First-principles data

Q: What does TPSSh give for hexagonal SiO2 in P6_322, No. 182?
A: The theoretical band gap is 6.83 eV.
Experimentally, SiO2 (phase not stated) has a band gap of 9.0 eV (indirect).

Task: estimate the DD-RSH-CAM result for trigonal Zn4SSe3 in P3m1, No. 156.
Answer: theoretical band gap 3.05 eV

Q: What does optB88-vdW give for monoclinic La2Y2PSbBi2 in P2/m, No. 10 ((100) plane strained biaxially by +2.4%)?
A: The theoretical band gap is 0.00 eV.

Q: What does rev-vdW-DF2 give for 4H-SnS2 (under an applied pressure of 6 GPa)?
A: The theoretical band gap is 0.53 eV.
Experimentally, SnS2 (4-layer polytype, P63mc) at ambient pressure has a band gap of 2.22 eV (optical absorption).

Task: estimate the WC result for gamma-Ge3N4 (ε_[111] = +1.5%, uniaxial).
Answer: theoretical band gap 1.95 eV

Q: What does HSE give for CdZnO2 in Pmc21?
A: The theoretical band gap is 1.58 eV.

Task: estimate the TASK result for trigonal IrNaSe2 in P-3m1, No. 164.
Answer: theoretical band gap 1.56 eV

Q: What does GAM give for cristobalite-type AlPO4 in I-4?
A: The theoretical band gap is 5.51 eV.
Experiment gives AlPO4 (phase not stated) an optical gap of 8.1 eV.

Q: What does B1WC give for monoclinic BiHgOTe in C2, No. 5?
A: The theoretical band gap is 0.51 eV.

Q: What does TPSSh give for MgBe2Se3 in Cc?
A: The theoretical band gap is 3.42 eV.

Q: What does r²SCAN give for Ga2NSb in Cm?
A: The theoretical band gap is 0.00 eV.

Q: What does evGW@r2SCAN give for Cu3AgCl4 in I-42m?
A: The theoretical band gap is 2.21 eV.

Q: What does HSE give for orthorhombic Al5Ru3 in Amm2, No. 38?
A: The theoretical band gap is 0.00 eV.

Task: estimate the HSE result for wurtzite ZnTe in P63mc (+3.6% shear strain between [1-100] and [11-20]).
Answer: theoretical band gap 2.17 eV
Measurements on ZnTe (P63mc) find a band gap of 2.3 eV (nanostructure, micro-photoluminescence of single nanowires at room temperature).

Q: What does HSE give for Pb2Mg2S3Se in Pmm2?
A: The theoretical band gap is 1.44 eV.

Task: estimate the HSE result for MnP-type WP in Pnma, No. 62 ((010) plane strained biaxially by -2%).
Answer: theoretical band gap 0.00 eV
In the lab, unstrained WP (Pnma) shows a band gap of 0 eV (a metal, no gap).

Q: What does LDA give for SrCu2SiS4 in I-42m?
A: The theoretical band gap is 1.21 eV.
In the lab, SrCu2SiS4 (trigonal) shows a band gap of 3.04 eV.

Task: estimate the evGW0@r2SCAN result for triclinic SrAs2Se4 in P1, No. 1.
Answer: theoretical band gap 2.00 eV

Task: estimate the LDA result for trigonal MgSnTe2 in P3m1, No. 156 (remark: doubtful: the gap is so narrow that the bands may be crossed or inverted).
Answer: theoretical band gap 0.03 eV

Q: What does GGA-PBEsol give for tetragonal Pd3W in I4/mmm, No. 139 (ε_[110] = -1%, uniaxial)?
A: The theoretical band gap is 0.00 eV.

Task: estimate the r2SCAN0 result for trigonal InCuSe2 in P3m1, No. 156.
Answer: theoretical band gap 0.40 eV
In the lab, InCuSe2 (I-42d) shows a band gap of 1.0 eV.

Q: What does RS-DDH give for ScPb2TaO6 in Amm2?
A: The theoretical band gap is 4.14 eV.

Task: estimate the vdW-DF3-opt1 result for Mg5Zn in P-62m.
Answer: theoretical band gap 0.00 eV

Task: estimate the GW (G0W0@r2SCAN) result for orthorhombic BiBa4SbO8 in Cmmm, No. 65.
Answer: theoretical band gap 2.96 eV